Computed values

CoNi3Si8 [C2/m] (+2.4% shear strain between [010] and [100]) was studied in DFT (LDA), where its density of states within about 0.4 eV of the Fermi energy equals 0.189 states/eV per atom, its elastic strain energy equals 1.506 meV atom⁻¹ and its shear stress equals 1.534 GPa.
Within DFT-PBEsol, spinel GeFe2O4 (FM spin arrangement) is found to have a density of states within about 0.4 eV of the Fermi energy of 0.459 states/eV per atom, a spin polarisation near the Fermi level of -98.91 % and a highest spin moment of any atom of 3.560 Bohr magnetons. When GeFe2O4 (Fd-3m) is measured, the ordered moment is 4.05 μB (for Fe, 1.8 K, neutron powder diffraction).